First-principles data

Within HSE06, Mn2Sc2O7 in Fd-3m is found to have a calculated band gap E_g of 2.95 eV.
K₃TmSb₂ in Ia3̄ was studied in HSE06 (remark: 4f levels left out), where its calculated band gap E_g equals 1.96 eV.
Within r2SCAN+rVV10, GeTeSe in P3m1 is found to have a calculated band gap E_g of 0.00 eV.
Within r2SCAN, La₂ScAs in I4/mmm is found to have a calculated band gap E_g of 0.00 eV.
Within r2SCAN+rVV10, NbCo₂CdP₃ in Amm2 is found to have a calculated band gap E_g of 0.00 eV.
γ-gallium(II) selenide was studied in HSE06, where its calculated band gap E_g equals 1.84 eV. As measured, it has a band gap of 2.0 eV.
SrNi₄Si in P4/nmm was studied in r2SCAN, where its calculated band gap E_g equals 0.00 eV.
BeAlBO₄ in Pnma was studied in HSE06, where its calculated band gap E_g equals 8.04 eV.